In experiments on MnSiN2 (Pna21), a = 5.271, b = 6.521, c = 5.071 Å (diffraction, on the paper's own axes). In experiments on unstrained MnSiN2 (β-NaFeO2 type, Pna21), the density is 4.22 g/cm³ (directly measured, not X-ray). MnSiN2 (space group No. 33) ((010) biaxial strain, ε = +0.5%) was studied in DFT-r2SCAN, where its cell parameter a equals 5.263 Å, its unit-cell parameter b equals 6.423 Å, its c-axis length equals 5.100 Å, its ρ equals 4.278 g/cc, its average nearest-neighbor distance equals 1.831 Å and its d_min(N–first shell) equals 1.737 Å.